* PdAl3 in P21/m: OFR2 density of states within about 0.2 eV of the Fermi level 0.317 states/eV per atom
* intermetallic CaCdBi in #139: PET-OMAD-S (machine-learned potential) elastic constant C44 10.07 GPa, Poisson's ratio (Hill average) 0.321
* cesium barium gallium chloride (CsBaGaCl6) in #149: HSE computed band gap 5.00 eV
* LaS2 in P21/c, on the lattice of LaSe2: LAK computed smallest direct gap 2.012 eV
* BaP2S8Ti in #147, +4.5% biaxial strain in the (0001) plane: HSE computed smallest direct gap 1.736 eV
* ZnHgTe2 in P3m1: HSE volume 32.2 Å³/atom
* AlAsGaN in #17, +2% biaxial strain in the (010) plane: GGA-PBEsol (remark: doubtful) electron-phonon coupling constant λ 0.199, electrons' mean free path at 300 K 13.04 nm
* intermetallic CaAg2In in #225: LDA+SOC density of states within about 0.2 eV of the Fermi level 0.436 states/eV per atom, mean Fermi velocity 7.954 10⁵ m/s
* InGa3SbAs3 in Pm: optB88-vdW (remark: doubtful: it includes the strain energy of another functional's geometry) energy of formation -0.22 eV/atom
* F3NO4Sn3 in #146: GGA-PBEsol static permittivity 15.0
* Na4S3Se in #156: PET-OMat-S (machine-learned potential) energy of formation -0.84 eV/atom
* intermetallic TaW2Mo in #216: GGA-PBEsol elastic constant C44 113.7 GPa, Poisson's ratio (Hill average) 0.306, longitudinal speed of sound in a polycrystal 5.229 km/s, transverse speed of sound in a polycrystal 2.766 km/s, elastic Debye temperature 365.3 K
* Ta2W4Nb in R-3m: PET-OMat-S (machine-learned potential) (remark: without LO-TO splitting) top optical phonon 229 cm-1
* C49 TiSi2 in Cmcm: r2SCAN+D3(BJ)-ATM density of states within about 0.2 eV of the Fermi level 0.245 states/eV per atom
* barium cobalt copper oxide (BaCoCu2O4) in #123: optB86b-vdW density of states within about 0.2 eV of the Fermi level 0.744 states/eV per atom, spin polarisation near the Fermi level -77.62 %, largest spin moment on one atom 1.358 μB
* MnCo2Sn in Fm-3m: HSE (remark: doubtful) energy of formation -0.20 eV/atom; vs lab value: formation enthalpy = -62.5 kJ/mol, or -0.162 eV per atom (give or take 0.029, at 298 K, by direct synthesis calorimetry)
* MgLa2TiO6 in C2/m: r2SCAN+D3(BJ)-ATM energy of formation -3.61 eV/atom
* Cd2InN4P in #31: GGA-PBEsol volume 13.3 Å³/atom
* LiScNiSn in F-43m: rVV10 hole mass (harmonic mean over directions) 0.375 m_e, shear modulus (Hill average) 61.24 GPa, Young's modulus (Hill average) 149.6 GPa, elastic constant C11 147.3 GPa, elastic constant C12 60.74 GPa
* Y2H2ClI3 in P3m1: DFT-LDA mean electron mass 0.83 m_e
* intermetallic TiTaWAl in #44: HSEsol+SOC volume 16.0 Å³/atom
* indium gallium aluminum antimonide (In2Ga2AlSb5) in #44: GGA-PBEsol energy of formation -0.09 eV/atom
* AcBr2I in #63, +2% uniaxial strain along [010]: r²SCAN lowest optical phonon at the zone centre (negative if imaginary) 39.74 cm⁻¹, mean electronic relative permittivity 4.218, long-wavelength refractive index (mean over directions) 2.054
* C3IN in #11: r2SCAN+D3(BJ) volume 21.1 Å³/atom